Computed values

| Crystal | Space group | System | Theory | Remark | Result | experiment |
|---|---|---|---|---|---|---|
| SSeW | - | sheet | PBE | doubtful | electron affinity 3.36 eV | - |
| InNaS2 | R-3m, #166 | (0001) biaxial strain, ε = +2.4% | PBE | - | strain energy E_s 8.195 meV atom⁻¹; mean in-plane stress (negative in compression) 2.619 GPa | - |
| LaNaO6Zr2 | Imm2, #44 | (001) biaxial strain, ε = +1.2% | LDA | - | computed smallest direct gap 3.824 eV | - |
| CdMgSSe | P3m1, #156 | +1.5% biaxial strain in (11-20), no Poisson relaxation | MACE-MPA-0 (machine-learned potential) | - | strain energy E_s 3.847 meV atom⁻¹; mean in-plane stress (negative in compression) 1.499 GPa | - |
| HfN2Zr | C2/m, #12 | - | PBE | - | mean density of states in a window of roughly ±0.2 eV centred on E_F 0.253 states/eV per atom | - |
| AlGa2P3 | Cm, #8 | Cm atomic arrangement with 39% mixed pairs | SCAN | doubtful: it includes the strain energy of another functional's geometry | enthalpy of formation -0.55 eV per atom | - |
| NBT | C2/m, #12 | - | PBE | - | volume per atom 15.8 Å^3/atom | - |
| CuMn3Zn4 | Im-3m, #229 | (111) biaxial strain, ε = -3% | LDA | - | computed energy gap 0.00 eV | - |
| α-SnCN2H5I3 | Amm2, #38 | - | PBEsol | - | volume per atom 20.5 Å^3/atom | volume = 21.13 Å³/atom (340 K, diffraction) |
| SnZnSSe | R3m | - | LDA | - | computed smallest direct gap 0.494 eV | - |
| AgCuIn | Imm2, #44 | - | PBEsol | - | calculated density 9.623 g/cm3; mean nearest-neighbour (NN) spacing 2.715 angstrom; unit-cell parameter a 3.250 angstrom; average distance from the Cu site to its 12 nearest neighbors 2.888 angstrom | - |
| elemental bismuth | Fm-3m, #225 | - | PBE | - | calculated density 10.95 g/cm3; mean nearest-neighbour (NN) spacing 3.552 angstrom; unit-cell parameter a 5.024 angstrom; closest interatomic contact involving bismuth 3.552 angstrom | Bi (native bismuth, R-3m): density = 9.8 g/cm³ |
| Ge2SSe | Pmc2_1, #26 | - | PET-OMat-S (machine-learned potential) | doubtful: it includes the strain energy of another functional's geometry | relative energy vs. Pmn21 ordering -0.505 meV atom⁻¹ | - |
| rhombohedral LN | R3c, #161 | +2.4% strain applied along the [0001] axis | WC | doubtful | average electron effective mass 1.22 m₀ | - |
| Al2AsGa2P2Sb | Cm, #8 | (100) biaxial strain, ε = -1.5% | GLLB-SC | - | computed energy gap 1.08 eV | - |
| FeNbO6Pb2 | P4/mmm, #123 | - | PBEsol | not the ground state | magnetization M 0.42 μB/atom | - |
| rock-salt indium(III) nitride | Fm-3m, #225 | - | LAK | - | volume per atom 13.0 Å^3/atom | InN (P63mc): volume = 15.39 Å³/atom (diffraction) |
| AgSe2Tl | I4_1/amd, #141 | - | PET-OMat-S (machine-learned potential) | - | lowest q = 0 optical phonon frequency ν_opt (minus sign if imaginary) 27.51 cm⁻¹ | - |
| gupeiite (triiron silicide) | - | - | PBE | - | enthalpy of formation -0.32 eV per atom | formation enthalpy = -93.8 kJ/mol (298 K) |
| InAlN2 | P3m1 | - | PBE+D3(BJ) | doubtful | direction-averaged optical dielectric constant 6.155 | - |
| PdPt3Sn4Ti4 | P-43m, #215 | - | WC | - | average electron effective mass 1.32 m₀ | - |
| RuCoNiAl6 | P3m1 | - | SevenNet-l3i5 (machine-learned potential) | - | enthalpy of formation -0.39 eV per atom | - |
| CdMgS4Zn2 | P3m1, #156 | (0001) biaxial strain, ε = +1% | HSE06@PBE | - | computed smallest direct gap 2.901 eV | - |
| AlBaHSi | P3m1, #156 | - | vdW-DF-cx | - | second-order elastic constant C33 63.58 GPa; second-order elastic constant C44 44.37 GPa; Poisson's ratio from the Hill-averaged bulk and shear moduli 0.186; longitudinal acoustic velocity (polycrystalline average) 5.227 km/s; aggregate shear-wave velocity V_S 3.246 km/s; Debye temperature from elastic constants 387.8 K | - |
| silicon dioxide | P6_222, #180 | +1% strain applied along the [0001] axis | PBEsol | - | average electron effective mass 0.52 m₀ | SiO2 (amorphous): electron mass = 0.5 m_e (film, tunnelling effective mass, thermally grown thin oxide, Fowler-Nordheim tunnelling) |
| GaHgSeTe | C2, #5 | - | AM05 | - | average electron effective mass 0.53 m₀ | - |
| B2 ruthenium monoaluminide | - | -4.5% strain along [001], no Poisson relaxation | LDA | - | mean density of states in a window of roughly ±0.2 eV centred on E_F 0.707 states/eV per atom; Fermi velocity averaged over the Fermi surface 6.063 10⁵ m/s; strain energy E_s 31.64 meV atom⁻¹; uniaxial stress (tension positive) -18.85 GPa | - |
| Cu2SSe | P3m1 | - | LDA | - | enthalpy of formation -0.12 eV per atom | - |
| C40 tantalum disilicide | P6_422, #181 | - | PW91 | - | mean density of states in a window of roughly ±0.2 eV centred on E_F 0.365 states/eV per atom | - |
| NbO6Sr2Ti | P4/mmm, #123 | - | SCAN | - | mean density of states in a window of roughly ±0.2 eV centred on E_F 0.193 states/eV per atom | - |
| bcc nickel | - | - | LDA | - | volume per atom 10.1 Å^3/atom | Ni (Fm-3m): volume = 10.94 Å³/atom (293 K, diffraction) |
| C6Si5Sn | R3, #146 | - | revTPSS | - | average electron effective mass 0.37 m₀ | - |